1. MgGa2O4 (space group Pnma), +3.38% shear strain between [100] and [010]: GLLB-SC calculated band gap 5.48 eV
2. PbGa2CdAs4 (space group I-42m, no. 121): DFT-PBEsol polycrystalline shear modulus in the Voigt-Reuss-Hill approximation 27.85 GPa, Hill-averaged Young's modulus 72.18 GPa, elastic stiffness coefficient c11 82.93 GPa, elastic stiffness coefficient c12 47.18 GPa, elastic stiffness coefficient c13 46.15 GPa, elastic stiffness coefficient c33 84.86 GPa
3. InNbO4 (space group P2/c): LAK atomic volume 12.6 Å3/atom; vs lab value: volume = 11.96 Å³/atom (diffraction)
4. Bi2NiSr3O9 (space group P-3m1, no. 164): DFT-PBEsol formation energy per atom -1.78 eV per atom
5. SrYMg4Pt2 (space group Amm2), +1% uniaxial strain along [100]: MACE-MPA-0 (machine-learned potential) energy relative to the unstrained structure 0.345 meV per atom, uniaxial normal stress (compression negative) 0.473 GPa
6. Cd4La3 (space group Immm, no. 71): DFT-r2SCAN atomic volume 28.6 Å3/atom
7. InIr4Ca2Si3 (space group P-4m2, no. 115): DFT-HSE06 elastic stiffness coefficient c33 230.9 GPa, elastic stiffness coefficient c44 43.53 GPa, Poisson's ratio (Voigt–Reuss–Hill average) 0.352, longitudinal wave velocity of the polycrystalline aggregate 4.789 km/s, isotropic aggregate VS 2.287 km/s, Debye temperature ΘD from the average sound velocity 294.3 K
8. ZnMgBa2N (space group P4/mmm, no. 123): rev-vdW-DF2 density of states within about 0.2 eV of the Fermi energy 0.658 states/eV per atom
9. C13H9BrN2O2Te (space group P21/c): rVV10 polycrystalline shear modulus in the Voigt-Reuss-Hill approximation 5.51 GPa, Hill-averaged Young's modulus 14.76 GPa, Poisson's ratio (Voigt–Reuss–Hill average) 0.339
10. FeAl3Ba2O8 (space group P3, no. 143): DFT-HSE06 calculated band gap 4.80 eV
11. IrZrLiSi (space group F-43m, no. 216): DFT-PBEsol bulk modulus B 171 GPa
12. ScTe (space group P63/mmc, no. 194): HISS calculated band gap 0.00 eV
13. RhFeLa2O6 (space group R-3, no. 148): SCAN (remark: doubtful) hole eff. mass (directional harmonic avg.) 2.584 m_0
14. In2AlN2P (space group P3m1, no. 156): DFT-HSE06 (remark: doubtful: it includes the strain energy of another functional's geometry) formation energy per atom -0.21 eV per atom
15. cabriite (SnCuPd2): MS0 density of states within about 0.4 eV of the Fermi energy 0.455 states/eV per atom
16. Sn4Al2Sr3 (space group C2/m, no. 12): BEEF-vdW density of states within about 0.2 eV of the Fermi energy 0.153 states/eV per atom